Computed values

We ran vdW-DF-cx on magnesium zinc oxide (MgZn₃O₄) [#65] (-2.4% uniaxial strain along [100]) and found that its calculated E_g^dir is 1.473 eV. Experimentally, Mg0.25Zn0.75O (alloy, wurtzite, P63mc) has a band gap of 3.8 eV (film, 300 K, optical absorption).
We ran SevenNet-l3i5 (machine-learned potential) on Ti₃Zn₂NiInAl₂ [#38] and found that its compression modulus is 119 GPa.